First-principles data

DFT (r2SCAN) predicts that L10 CoNi has an average volume per atom of 10.6 Å³ per atom. DFT-PBEsol predicts that tetragonal In$_{5}$GaAs$_{6}$ (P-4m2) (under 0.5 GPa) has an average volume per atom of 27.1 Å³ per atom. optB88-vdW predicts that rock salt NbC (+2.4% isotropic strain within the (001) plane) has an average volume per atom of 11.9 Å³ per atom. When unstrained NbC (Fm-3m) is measured, the volume is 11.16 Å³/atom (diffraction). PET-MAD-S 1.6 (machine-learned potential) gives trigonal PbSiC$_{2}$ (P3m1) an average volume per atom of 14.2 Å³ per atom. SevenNet-l3i5 (machine-learned potential) gives ThB12 (Fm-3m) (at 2.5 GPa) an average volume per atom of 8.3 Å³ per atom. DFT-PBEsol gives D019 Ti$_{3}$Ga (P6$_{3}$/mmc) (uniaxial [11-20] strain of +0.75%) an average volume per atom of 15.7 Å³ per atom. Experiment gives unstrained Ti3Ga (P63/mmc) a volume of 16.54 Å³/atom (diffraction). MACE-MPA-0 (machine-learned potential) gives rhombohedral Mg$_{2}$GeSiO$_{6}$ (R3) (+1% isotropic strain within the (0001) plane) an average volume per atom of 9.7 Å³ per atom. PET-OMAD-S (machine-learned potential) gives HfZrS4 (Cmmm) an average volume per atom of 22.3 Å³ per atom.